Computed values

Task: estimate the r²SCAN+D3(BJ) result for Ta3TeSe5 in No. 8.
Answer: average volume per atom 22.8 Å^3/atom

Q: What does DFT-r2SCAN give for InCe2Ge2 in No. 127 (remark: doubtful)?
A: The average volume per atom is 25.0 Å^3/atom.
Experiment gives InCe2Ge2 (P4/mbm) a volume of 25.06 Å³/atom (diffraction).

Q: What does DFT-r2SCAN give for ordered Pb2GeTe0.5Se2.5 in No. 12 (remark: doubtful: this method may have relaxed the cell to another structure than the given one)?
A: The average volume per atom is 28.1 Å^3/atom.

Task: estimate the OFR2 result for RuCaSr2O6 in No. 225 (remark: not the ground state).
Answer: average volume per atom 13.7 Å^3/atom

Task: estimate the r²SCAN+D3(BJ) result for Zr2S in No. 164.
Answer: average volume per atom 20.0 Å^3/atom

Q: What does PET-OMAD-S (machine-learned potential) give for Al4NP2As in No. 25?
A: The average volume per atom is 17.9 Å^3/atom.

Task: estimate the DFT-PBEsol result for Cd4Hg6Se4Te5S in Pm.
Answer: average volume per atom 31.1 Å^3/atom

Task: estimate the PET-MAD-S 1.6 (machine-learned potential) result for CuPd3 in No. 194.
Answer: average volume per atom 14.2 Å^3/atom

Q: What does DFT-PBEsol give for PtFeTi2 in No. 123?
A: The average volume per atom is 13.8 Å^3/atom.

Task: estimate the PET-OMat-S (machine-learned potential) result for RhPt8Al2 in C2/m.
Answer: average volume per atom 15.1 Å^3/atom

Task: estimate the PET-OMat-S (machine-learned potential) result for MnTlLi2Br6 in No. 2.
Answer: average volume per atom 31.0 Å^3/atom

Q: What does DFT-r2SCAN give for Ru6CoRhAl8 in Cmmm?
A: The average volume per atom is 13.0 Å^3/atom.

Q: What does DFT-HSE06 give for SnPd3La in No. 74?
A: The average volume per atom is 20.9 Å^3/atom.

Task: estimate the DFT-PBEsol result for FeMnYSi2 in No. 119.
Answer: average volume per atom 14.9 Å^3/atom

Q: What does DFT-r2SCAN give for ordered CsAl0.5Ga0.5C2O6 in No. 2?
A: The average volume per atom is 13.4 Å^3/atom.

Task: estimate the DFT-r2SCAN result for Sn3PtBa in No. 42.
Answer: average volume per atom 27.2 Å^3/atom